DFT results

- intermetallic ScGa$_{2}$ in P2$_{1}$/m: HISS mean atomic volume 18.3 Å³ per atom; vs expt.: ScGa2 (Imma): volume 18.06 Å³/atom (diffraction)